Computed values

formula, symmetry, experiment, theory, remark, mean atomic volume [A^3/atom]
Al4IrCo3, "Im-3m, cubic", -, PET-OMat-S (machine-learned potential), -, 12.3
GaInSb2Se2Te4, "Pm, monoclinic", -, rev-vdW-DF2, -, 29.3
RuIr5Ta2Si4, "I4/mmm, tetragonal", -, r2SCAN, -, 13.8
Ti6SiC2, "P-6, hexagonal", -, MS-PBEl, -, 13.0
Pt2MnSc, "I4/mmm, tetragonal", -, PBEsol, -, 15.5
InNb3, "Pm-3n, cubic", volume = 18.64 Å³/atom (diffraction), MS-B86bl, -, 18.6
Ag2TeSO6, "Cm, monoclinic", -, rev-vdW-DF2, -, 15.9
Pt2SrGe, "P63/mmc, hexagonal", -, PET-MAD-S 1.6 (machine-learned potential), -, 22.1
BiK2SbS2Se2, "Cm, monoclinic", -, PET-MAD-S 1.6 (machine-learned potential), -, 29.6
InZnRhIr, "P-43m, cubic", -, r2SCAN, -, 15.0
ZnAg2F5, "Cmcm, orthorhombic", -, r2SCAN+D3(BJ), -, 15.2
K2SnI6, P21/c, -, PBEsol+D3(BJ), -, 36.7
D03 trimanganese silicide, -, volume = 11.67 Å³/atom (diffraction), PBEsol, doubtful, 10.8
Ta4VHfSi4, "P4/m, tetragonal", -, r2SCAN, -, 15.5
VTlK2Se4, "I-42m, tetragonal", -, PET-MAD-S 1.6 (machine-learned potential), -, 30.5
Al3Ag5, "C2/m, monoclinic", -, EAM (force field), doubtful: it relaxed to a cell whose proportions differ from the given one's by over 8%, 16.7
Zn3Mg2SSe4, "Imm2, orthorhombic", -, r2SCAN, -, 23.4
Bi3Na4Rb8As, "Imm2, orthorhombic", -, MACE-MPA-0 (machine-learned potential), -, 43.9
AlGaInTe4, "I-4, tetragonal", -, LDA, -, 31.0
Al5PAsSb3, "R3m, rhombohedral", -, HSE06, -, 26.1
AlZn4, "R-3m, rhombohedral", -, r2SCAN, -, 14.7
GaAl5Se6, "Cm, monoclinic", -, HSE06+D3(BJ), -, 23.8
TaMo5, C2/m, -, PBEsol, -, 15.6
Y3CBi, "P63/mmc, hexagonal", -, r2SCAN+SOC, -, 24.5